According to DFT-r2SCAN, F substituting for O in FrAsTeO6 (P312) (1 in 18) (remark: doubtful: the cell isn't fully relaxed) has a computed widest gap near the Fermi level of 1.585 eV and a computed gap between filled and empty levels of 0.734 eV.

At the r²SCAN0 level, In6NP4As (P3m1) shows a computed widest gap near the Fermi level of 0.772 eV and a computed gap between filled and empty levels of 0.772 eV.

According to HSE12, a Te dopant on a Se site (next to 1 Ag, 2 Sc and 1 Zr) in orthorhombic scandium silver zirconium selenide (ScAgZrSe$_4$) (No. 74) (1 in every 32 substituted) has a computed widest gap near the Fermi level of 1.264 eV and a computed gap between filled and empty levels of 1.264 eV.

At the DFT (LDA) level, a S dopant on a P site in tetragonal Be$_2$GeSiP$_4$ (No. 82) (1 in every 16 substituted) shows a computed widest gap near the Fermi level of 0.699 eV and a computed gap between filled and empty levels of 0.000 eV.

According to DFT-HSE06, a Fe dopant on an In site in zinc-blende indium monophosphide (1 in every 16 substituted) has a computed widest gap near the Fermi level of 1.238 eV, a computed gap between filled and empty levels of 1.238 eV, a net spin moment of the cell of 5 μB and a largest spin moment on one atom of 3.810 μB. Experimentally, undoped InP (F-43m) has a band gap of 1.35 eV (300 K).

According to DFT-HSE06, Bi substituting for In in YInO3 (P63cm) (1 in 6) has a computed widest gap near the Fermi level of 2.926 eV and a computed gap between filled and empty levels of 2.926 eV. In experiments on undoped YInO3 (P63cm), the band gap is 3.8 eV (powder, diffuse reflectance edge).

At the DFT-HSE06 level, monoclinic cesium magnesium silver selenide (CsMgAgSe$_2$) (No. 12) shows a computed widest gap near the Fermi level of 3.083 eV and a computed gap between filled and empty levels of 3.083 eV.

According to HISS, an O dopant on an As site in cubic IrAsTe (No. 198) (1 in every 8 substituted) has a computed widest gap near the Fermi level of 0.639 eV, a computed gap between filled and empty levels of 0.639 eV, a net spin moment of the cell of 1 μB and a largest spin moment on one atom of 0.292 μB.

At the r²SCAN+rVV10 level, trigonal cadmium zinc sulfide (Cd$_3$ZnS$_4$) (No. 156) shows a computed widest gap near the Fermi level of 1.631 eV and a computed gap between filled and empty levels of 1.631 eV.

According to DFT-HSE06, a vanadium dopant on a Ge site in calcium metagermanate perovskite (No. 62) (1 in every 8 substituted) has a computed widest gap near the Fermi level of 2.962 eV, a computed gap between filled and empty levels of 2.962 eV, a net spin moment of the cell of 1 μB and a largest spin moment on one atom of 0.835 μB.

At the DFT-HSE06 level, a neutral missing O atom (site 3 of 8) in monoclinic scandium aluminum niobium oxide (ScAlNb$_2$O$_8$) (No. 8) (36-atom host supercell) shows a computed widest gap near the Fermi level of 3.623 eV, a computed gap between filled and empty levels of 1.389 eV and a net spin moment of the cell of 2 μB.

At the DD-RSH-CAM level, CuInTe2 (I-42d) shows a computed widest gap near the Fermi level of 1.109 eV and a computed gap between filled and empty levels of 1.109 eV. Experimentally, it has a band gap of 0.98 eV (chalcopyrite).

At the HSE12 level, hexagonal tungsten molybdenum sulfide (WMoS$_4$) (No. 187) shows a computed widest gap near the Fermi level of 1.511 eV and a computed gap between filled and empty levels of 1.511 eV. As measured, WMoS4 (alloy, P63/mmc) has a band gap of 1.4 eV (photoluminescence at ambient conditions).

At the HISS level, monoclinic strontium scandium silver telluride (SrScAgTe$_3$) (No. 11) shows a computed widest gap near the Fermi level of 1.317 eV and a computed gap between filled and empty levels of 1.317 eV.

At the DFT-r2SCAN level, an O dopant on a F site in tetragonal PrSF (No. 129) (O doping level: 25%) shows a computed widest gap near the Fermi level of 0.516 eV and a computed gap between filled and empty levels of 0.000 eV. When undoped PrSF (tetragonal, PbFCl type, P4/nmm) is measured, the optical gap is 2.6 eV (diffuse reflectance).

At the rVV10 level, a Sn dopant on a Ge site in trigonal Ge$_2$As$_2$Te$_5$ (No. 164) (Sn doping level: 25%) shows a computed widest gap near the Fermi level of 0.272 eV and a computed gap between filled and empty levels of 0.272 eV.

According to DFT-HSE06, As substituting for Te (6-fold site) in BaCaMnTe3 (Cmcm) (1 in 18) (remark: not the ground state) has a computed widest gap near the Fermi level of 1.471 eV, a net spin moment of the cell of 29 μB and a largest spin moment on one atom of 4.428 μB.

At the DFT-HSE06 level, N substituting for O in Mg2HfO4 (Fd-3m) (3.12% N) (remark: doubtful: the cells may be in different spin or electronic states, so their differences needn't come from the stated change) shows a computed widest gap near the Fermi level of 3.114 eV and a computed gap between filled and empty levels of 2.019 eV.

According to DFT-HSE06, NiRhF6 (R-3) (remark: doubtful) has a computed widest gap near the Fermi level of 1.950 eV.

According to DFT-PBEsol, a Si dopant on an As site (next to 3 Al and 1 Ga) in monoclinic GaAl$_4$PAs$_4$ (No. 8) (1 in every 20 substituted) has a computed widest gap near the Fermi level of 1.153 eV and a computed gap between filled and empty levels of 0.000 eV.

At the r²SCAN+rVV10 level, a Ge dopant on an As site in monoclinic Cd$_3$AsI$_3$ (No. 6) (1 in every 4 substituted) shows a computed widest gap near the Fermi level of 0.479 eV.

At the DFT-HSE06 level, a neutral As-on-Ga antisite (site 1 of 4) in Ga9NAs8 (P31m) (36-atom cell) shows a computed widest gap near the Fermi level of 0.763 eV and a computed gap between filled and empty levels of 0.763 eV.

According to HISS, Ag3AsSe4 (Pmn21) (remark: doubtful) has a computed widest gap near the Fermi level of 1.286 eV.

According to DD-RSH-CAM, a Ge dopant on a Nb site in tetragonal lanthanum orthoniobate (1 in every 8 substituted) has a computed widest gap near the Fermi level of 5.320 eV, a computed gap between filled and empty levels of 1.119 eV, a net spin moment of the cell of 1 μB and a largest spin moment on one atom of 0.249 μB. Experiment gives LaNbO4 (C2/c) an optical gap of 4.35 eV (from a fit that allows for excitons, at an unstated temperature, by diffuse reflectance, on a powder).

At the DFT-PBEsol level, a Zn dopant on a Cd site in orthorhombic beryllium cadmium oxide (BeCd$_2$O$_3$) (No. 36) (1 in every 16 substituted) shows a computed widest gap near the Fermi level of 0.824 eV and a computed gap between filled and empty levels of 0.824 eV.

At the DFT-HSE06 level, a Br dopant on an I site (site 1 of 2) in a sheet of zirconium(II) iodide (1 in every 24 substituted) shows a computed widest gap near the Fermi level of 0.874 eV and a computed gap between filled and empty levels of 0.874 eV.

At the sX-LDA level, a neutral missing Se atom in orthorhombic Mg$_3$CdS$_2$Se$_2$ (No. 35) (32-atom host supercell) shows a computed widest gap near the Fermi level of 2.227 eV and a computed gap between filled and empty levels of 2.227 eV.

According to DD-PBE0, rhombohedral Ca$_2$BiSbO$_6$ (No. 146) has a computed widest gap near the Fermi level of 4.166 eV and a computed gap between filled and empty levels of 4.166 eV.

At the DFT-HSE06 level, a Hg dopant on a Zn site in hexagonal zinc telluride (No. 181) (Hg doping level: 16.7%) shows a computed widest gap near the Fermi level of 1.248 eV and a computed gap between filled and empty levels of 1.248 eV. As measured, undoped ZnTe (F-43m) has a band gap of 2.2 eV (approximate).

At the DFT-PBEsol level, a neutral missing Cu atom in trigonal yttrium copper selenide (YCuSe$_2$) (No. 156) (36-atom host supercell) shows a computed widest gap near the Fermi level of 1.084 eV.

At the DFT-r2SCAN level, triclinic barium bismuth selenide (BaBiSe$_3$) (No. 2) shows a computed widest gap near the Fermi level of 1.264 eV and a computed gap between filled and empty levels of 1.264 eV. In the lab, BaBiSe3 (orthorhombic BaBiSe3 type, P212121) shows a band gap of 0.9 eV (powder, 300 K, diffuse reflectance).

At the DFT-HSE06 level, monoclinic SrClBr (No. 6) shows a computed widest gap near the Fermi level of 5.829 eV and a computed gap between filled and empty levels of 5.829 eV.